Simulation summary

PBEsol run on orthorhombic Co5IrW2 [Amm2], using the Ta2IrCo5 cell parameters finished: ⟨dNN⟩ = 2.527 Å, ⟨dNN⟩ (W site, 12-fold coordination) = 2.595 Å
B3LYP run on hexagonal caesium sulphide (Cs2S) [P63/mmc], using the Cs2Se cell parameters finished: theoretical bandgap = 3.44 eV
PBE run on cubic OsCaS3 [Pm-3m] finished: DOS within ~0.2 eV of EF = 0.975 states/eV per atom, spin polarization P close to the Fermi level = 18.77 %, largest on-site spin moment = 1.158 μ_B, relative energy E_rel (reference: I4/mcm structure) = 323.3 meV per atom
PBEsol run on monoclinic Ge3Hf3N8 [Pm] (remark: doubtful) finished: hole effective mass mh* harmonically averaged over directions = 1.357 mₑ
PBE run on orthorhombic Ni3CoO4 [Cmmm] finished: magnetic moment per atom = 1.07 μB/atom
Stillinger-Weber (force field) run on rhombohedral Hg2Cd3S3Se2 [R3m], (0001) biaxial strain, ε = -1.5% finished: cell volume per atom = 25.6 Å³/atom
PET-OMat-S (machine-learned potential) run on Fe [Fm-3m] finished: cell volume per atom = 10.3 Å³/atom [experiment: volume = 11.58 Å³/atom (diffraction)]
PBE run on orthorhombic Al3YN4 [Cmmm] finished: longest Al–X distance (X = first-shell neighbor) = 2.179 Å
PBE run on orthorhombic Na3Cs3O2Br2 [Fmmm] (remark: doubtful) finished: hole effective mass mh* harmonically averaged over directions = 1.069 mₑ
PBE run on rhombohedral Co17Fe2La5 [R-3m] finished: magnetic moment per atom = 1.05 μB/atom
PBEsol run on orthorhombic Ru2CoHf3B3 [Amm2], (100) plane strained biaxially by +2%, remaining dimensions unchanged (remark: doubtful: the average over energy may be far from the value at the Fermi level itself, and can even change the other way) finished: DOS within ~0.2 eV of EF = 0.248 states/eV per atom
r2SCAN run on hcp Ni [P63/mmc], at 4.5 GPa finished: cell volume per atom = 10.4 Å³/atom [experiment: Ni (Fm-3m) at ambient pressure: volume = 10.94 Å³/atom (293 K, diffraction)]